DFT results

Calculations on VCr₃B₂ in Fmm2, No. 42 (+1.6% [001] uniaxial strain) with r2SCAN+rVV10 yield a calculated band gap Eg of 0.00 eV. With HSE, we obtain for Hf₂Ge in I4/mcm, No. 140 ((001) biaxial strain, ε = -2%) a calculated band gap Eg of 0.00 eV. As measured, unstrained Hf2Ge (I4/mcm) has a band gap of 0 eV (metallic, no gap). Calculations on Cd₃ZnS₃Te in Pm, No. 6 ((010) biaxial strain, ε = -0.5%) with r²SCAN yield a calculated band gap Eg of 1.30 eV. With SG4, we obtain for C15 NbCo₂ in Fd3̄m, No. 227 a calculated band gap Eg of 0.00 eV. Experiment gives NbCo2 (Fd-3m) a band gap of 0 eV (MgCu2 type, a metal, no gap). Calculations on GdCoGe₃ in Fmm2, No. 42 with HISS yield a calculated band gap Eg of 0.00 eV. Calculations on CdAl₄P₄Te in R3m, No. 160 (+2% [112̄0] uniaxial strain) with HSE yield a calculated band gap Eg of 0.78 eV. Calculations on Ga₂C in P3̄m1, No. 164 (lattice parameters set to Al₂C values) with HSE yield a calculated band gap Eg of 0.00 eV. With r2SCAN+rVV10, we obtain for PtNiB₂ in Pmn2₁, No. 31 a calculated band gap Eg of 0.00 eV.